DFT results

[SOGGA] Ge2 Pd1 Pt3 (Pmc2₁, #26): density of electronic states g(E) within roughly 0.4 eV on either side of the Fermi level = 0.195 states/eV per atom
[rMS-RPBEl] Ni4 U1 Zn1 (F-43m, #216), neutral Vac_U, 24-atom cell: density of electronic states g(E) within roughly 0.4 eV on either side of the Fermi level = 1.032 states/eV per atom
[r²SCAN] Ta4MoSi3C8 (P3m1), Ge substituting for C (site 4 of 8), 1 in 24: density of electronic states g(E) within roughly 0.4 eV on either side of the Fermi level = 0.344 states/eV per atom
[GGA-PBEsol] C2 Mo1 Si1 Ti2 (P-6m2, #187), N_C (next to 3 Mo and 3 Ti), 1 in 16: density of electronic states g(E) within roughly 0.4 eV on either side of the Fermi level = 0.431 states/eV per atom
[r²SCAN] A15 V₃Sn, Mo_V, 1 in 24: density of electronic states g(E) within roughly 0.4 eV on either side of the Fermi level = 1.208 states/eV per atom
[TPSS] Br1 Nb4 Pt4 S15 (P3m1, #156): density of electronic states g(E) within roughly 0.4 eV on either side of the Fermi level = 0.327 states/eV per atom
[GGA-PBEsol] Ge1 S1 Y1 (I4/mmm, #139), Si_Ge, 1 in 10: density of electronic states g(E) within roughly 0.4 eV on either side of the Fermi level = 0.372 states/eV per atom
[GGA-PBEsol] Mg5 Ni1 (P-62m, #189), neutral Mg_Ni, 36-atom cell: density of electronic states g(E) within roughly 0.4 eV on either side of the Fermi level = 0.403 states/eV per atom
[r2SCAN+SOC] Al1 Mg1 Pt2 (P4/mmm, #123), neutral Pt_Al, 32-atom cell: density of electronic states g(E) within roughly 0.4 eV on either side of the Fermi level = 0.241 states/eV per atom
[HSE] Cu7 Ni2 (P-62m, #189): density of electronic states g(E) within roughly 0.4 eV on either side of the Fermi level = 0.340 states/eV per atom
[LDA] L21 FeCo₂Ga: density of electronic states g(E) within roughly 0.4 eV on either side of the Fermi level = 0.654 states/eV per atom, spin polarization near the Fermi level = -29.59 %, maximum local spin moment = 2.660 μ_B
[r²SCAN] Cr1 Mn3 V4 (P4/mmm, #123), Mo_Cr, 1 in 4 (remark: doubtful: the average over energy may be far from the value at the Fermi level itself, and can even change the other way): density of electronic states g(E) within roughly 0.4 eV on either side of the Fermi level = 0.526 states/eV per atom
[r2SCAN-L] cubic perovskite SrFeO₃ (Pm-3m, #221): density of electronic states g(E) within roughly 0.4 eV on either side of the Fermi level = 0.243 states/eV per atom, spin polarization near the Fermi level = -30.20 %, maximum local spin moment = 2.894 μ_B [expt.: ordered moment 2.96 μB (cubic perovskite, single crystal, for Fe, 2 K, single-crystal neutron diffraction)]
[r2SCAN+SOC] Mg2 Pd9 W1 (P4/mmm, #123): density of electronic states g(E) within roughly 0.4 eV on either side of the Fermi level = 0.622 states/eV per atom
[MS1] 1T-PtSe2 (P-3m1), B substituting for Pt, 1 in 9: density of electronic states g(E) within roughly 0.4 eV on either side of the Fermi level = 0.211 states/eV per atom
[GGA-PBEsol] As3 La2 Pd4 Te1 (P-4m2, #115): density of electronic states g(E) within roughly 0.4 eV on either side of the Fermi level = 0.464 states/eV per atom
[BEEF-vdW] Co1 Ge5 Pd2 Sb3 (P1, #1): density of electronic states g(E) within roughly 0.4 eV on either side of the Fermi level = 0.393 states/eV per atom
[HSE12] Ca3 Cu8 Ga3 (P-1, #2), neutral Vac_Cu (next to 3 Ca, 3 Cu and 4 Ga), 28-atom cell: density of electronic states g(E) within roughly 0.4 eV on either side of the Fermi level = 0.323 states/eV per atom
[HSE] Al2 Ca1 Pt3 (P6/mmm, #191) (remark: doubtful): density of electronic states g(E) within roughly 0.4 eV on either side of the Fermi level = 0.208 states/eV per atom
[r2SCAN+D3(BJ)] Se3 Ta2 Te1 (P-6m2, #187), As_Se (site 3 of 3), 1 in 18: density of electronic states g(E) within roughly 0.4 eV on either side of the Fermi level = 0.705 states/eV per atom
[r2SCAN+SOC] Mg2Pd8Zn (P4/mmm), Au substituting for Mg, 25% Au: density of electronic states g(E) within roughly 0.4 eV on either side of the Fermi level = 0.736 states/eV per atom
[r2SCAN+D3(BJ)-ATM] Ge2 La2 Sn1 (P4/mbm, #127): density of electronic states g(E) within roughly 0.4 eV on either side of the Fermi level = 0.431 states/eV per atom
[optB88-vdW] purple plague (AuAl₂) (Fm-3m, #225): density of electronic states g(E) within roughly 0.4 eV on either side of the Fermi level = 0.290 states/eV per atom
[optB86b-vdW] Ni1 Rh2 Ru7 (P3m1, #156), Co_Ru (site 5 of 7), 3.57% Co: density of electronic states g(E) within roughly 0.4 eV on either side of the Fermi level = 1.058 states/eV per atom